Q: What does r2SCAN give for ordered Cd0.5Zn0.5S in P3m1 ((10-10) biaxial strain, ε = +2.4%)?
A: The average electron effective mass is 0.17 m_e.

Q: What does HSE06@PBE give for Cd4SSe2Te in Cm (-3% uniaxial strain along [010])?
A: The calculated Eg^dir is 0.945 eV.

Task: estimate the PBE result for BC2N in Pmm2 (+4.5% [010] uniaxial strain).
Answer: cell parameter a 2.537 Å, cell length b 2.682 Å, c-axis length 3.621 Å, crystal density 3.291 g/cc, ⟨dNN⟩ 1.548 Å and distance from carbon to the closest atom in its first coordination shell 1.525 Å

Q: What does HSE06@PBE give for W3MoSe5Te3 in P3m1 (+1.5% shear strain between [11-20] and [0001])?
A: The calculated bandgap is 1.10 eV.

Task: estimate the PBE result for Sn3GeSi2N8 in Pm (under biaxial strain of +1.5% in the (100) plane, other dimensions fixed) (remark: doubtful).
Answer: directionally averaged hole effective mass (harmonic mean) 2.110 m_e

Task: estimate the PBE result for Al4NAs3 in R3m (fixed Ga4NAs3 cell).
Answer: ⟨dNN⟩ 2.282 Å and mean first-shell distance ⟨R⟩ for the Al site 2.370 Å

Q: What does r2SCAN give for ZrO2 in P42/nmc?
A: The cell volume per atom is 11.3 Å^3/atom.
In experiments on it, the volume is 11.16 Å³/atom (diffraction).

Q: What does LDA give for LaAlGa2O6 in R3?
A: The cell volume per atom is 10.6 Å^3/atom.